DFT results

H4NF-I, pressure: 12 GPa; MS1; computed band gap: 6.81 eV
InN, uniaxial [11-20] strain of -0.8%; PBE0; computed band gap: 1.35 eV; vs experiment: unstrained InN (P63mc): band gap 0.7 eV (photoluminescence)
ordered CuScS0.5Te1.5 (C2), +1.5% (100) biaxial strain, out-of-plane dimension fixed; r²SCANh+SOC; computed band gap: 0.47 eV
ordered TiPtSn0.5Si0.5 (R3m); GW (G0W0@r²SCAN); computed band gap: 1.21 eV
NaBaHgSb (F-43m); mTASK; computed band gap: 1.72 eV
Rb2KInBr4 (P2/m), uniaxial [001] strain of +1%; sX-LDA; computed band gap: 3.43 eV
SnCGe2 (P-4m2), in the SnSiGe2 lattice; r²SCAN; computed band gap: 0.00 eV
AgInSe2 (R-3m); HSE06 (remark: doubtful); computed band gap: 0.26 eV; vs experiment: AgInSe2 (chalcopyrite, I-42d): band gap 1.24 eV
Ca2TiGeO6 (Fm-3m); HSE06; computed band gap: 4.54 eV
YScO4 (Cm); HSE06; computed band gap: 5.47 eV
RbGeSbBr6 (P312), uniaxially strained by +2% along [0001], zero transverse strain; HSE06; computed band gap: 3.41 eV
InGaAlN3 (Cm), -0.8% biaxial strain in the (010) plane; HSE06; computed band gap: 2.55 eV